HfRuRhGa (#216) by PET-OMat-S (machine-learned potential) → polycrystalline shear modulus in the Voigt-Reuss-Hill approximation 94.27 GPa, E$_{Hill}$ 242.9 GPa, elastic modulus C$_{11}$ 316.1 GPa, elastic modulus C$_{12}$ 128.8 GPa, elastic modulus C$_{44}$ 94.67 GPa, VRH Poisson's ratio 0.288
KNS3 (R3m) by MS-B86bl → calculated bandgap 0.0 eV
copper indium diselenide (#6), at 0.5 GPa by PET-OMAD-S+D3(BJ) (machine-learned potential) (remark: without LO-TO splitting) → highest optical phonon frequency at Γ 249 cm-1 [experimental value: CuInSe2 (I-42d) at ambient pressure: highest zone-centre phonon 212 cm⁻¹ (unpolarised far-infrared reflectivity)]
Tl6AsPO8 (P3) by DFT-PBEsol → static dielectric constant ε$_0$ 14
Ni$_5$GaAs (#123) by DFT-r2SCAN → phonon-limited in-plane resistivity ρ$_{ab}$ at 300 K 15.02 μΩ cm, phonon-limited electrical resistivity ρ$_c$ at 300 K 10.78 μΩ cm, total EPC strength λ 0.075, electronic mean free path at T = 300 K 27.00 nm
AlB2-type zirconium diboride by TM → density of states within about 0.4 eV of the Fermi energy 0.107 states/eV per atom
Pt$_4$NbV$_3$ (#139) by SevenNet-0 (machine-learned potential) → ΔE$_f$ -0.5 eV per atom
zinc blende magnesium selenide (#216) by DFT-r2SCAN → calculated E$_g$ (direct) 3.334 eV [experimental value: band gap 4.0 eV (zincblende)]
strontium arsenide (#164) by DFT-PBEsol (remark: doubtful) → mean clamped-ion dielectric constant 8.929, long-wavelength refractive index n$_∞$ averaged over polarisation directions 2.988
Cd3HgSTe3 (P3m1), -0.5% uniaxial strain along [11-20] by SOGGA11 → total energy per atom referenced to zero strain 0.166 meV atom⁻¹, tension-positive uniaxial stress -0.177 GPa
SrZrAs2O8 (C2/m), at 4 GPa by revPBE0 → calculated E$_g$ (direct) 6.359 eV
InAlS2 (C2/c) by PET-OMAD-S (machine-learned potential) → polycrystalline shear modulus in the Voigt-Reuss-Hill approximation 11.50 GPa, E$_{Hill}$ 29.81 GPa, VRH Poisson's ratio 0.297, v$_L$ (polycrystal) 3.284 km/s, transverse wave speed c$_T$ in a polycrystalline solid 1.766 km/s, θ$_D$^el 205.8 K
BiSb$_3$STe$_5$ (#160) by DD-r2SCANH → calculated bandgap 0.5 eV
CsCuI$_2$ (#129) by DFT-r2SCAN → lowest ω$_{opt}$(Γ) (< 0 if imaginary) -53.97 cm-1
chalcopyrite copper aluminum diselenide (#122), +2.25% uniaxial strain along [110] by DFT-r2SCAN → lowest ω$_{opt}$(Γ) (< 0 if imaginary) 63.01 cm-1
CaGe (#63), +3% biaxial strain in the (001) plane by DFT-HSE06 → V/N 26 Å^3/atom
Ge2W (I4/mmm) by DFT-r2SCAN → bulk resistivity × MFP, basal plane 43.70 10⁻¹⁶ Ω m², (ρλ)_c 31.05 10⁻¹⁶ Ω m²
indium antimonide-I, +1.2% uniaxial strain along [110] by HISS+SOC → V/N 35 Å^3/atom [experimental value: unstrained InSb (F-43m): volume 34.12 Å³/atom (diffraction)]
TaPd (#129), -3% biaxial strain in the (001) plane by DFT-PBEsol → density of states within about 0.2 eV of the Fermi energy 0.543 states/eV per atom, total energy per atom referenced to zero strain 28.57 meV atom⁻¹, average in-plane stress (σ$_{xx}$ + σ$_{yy}$)/2 (tensile > 0) -8.766 GPa
Ca$_3$SiF$_2$ (#63) by DFT-r2SCAN → static dielectric constant ε$_0$ 22
RbLiSnCl$_6$ (#149) by r2SCAN+D3(BJ) → conduction-band effective mass 1.08 m_0
beta-lead dioxide (#136), +1% biaxial strain in the (110) plane by SG4 → lowest ω$_{opt}$(Γ) (< 0 if imaginary) 39.87 cm-1
CsKPb$_2$O$_3$ (#5) by r2SCAN+rVV10 → V/N 24 Å^3/atom
Cd$_4$SSe$_3$ (#115) by DFT-HSE06 → calculated bandgap 1.6 eV
MgCdZn$_2$S$_4$ (#8), +1.6% biaxial strain in the (001) plane by PET-OMat-S (machine-learned potential) → total energy per atom referenced to zero strain 2.979 meV atom⁻¹, average in-plane stress (σ$_{xx}$ + σ$_{yy}$)/2 (tensile > 0) 1.322 GPa
Ga$_5$Al$_3$P$_5$As$_3$ (#156) by GFN1-xTB (tight binding) → V/N 22 Å^3/atom
CdSiN$_2$ (#122) by PBEsol+D3(BJ) → V/N 12 Å^3/atom
BaMg$_3$Se$_4$ (#221) by DFT-PBEsol → conduction-band effective mass 0.10 m_0
Ni$_2$PdO$_4$ (#65) by DFT-PBEsol (remark: not the ground state) → bulk modulus B 109 GPa
Hf2InC MAX phase (P63/mmc), at 8 GPa by DFT-r2SCAN → density of states within about 0.2 eV of the Fermi energy 0.228 states/eV per atom
InBP$_2$ (#160), +1.2% uniaxial strain along [1-100] by DFT-r2SCAN → V/N 18 Å^3/atom
CsMgP (#129) by SCAN → V/N 29 Å^3/atom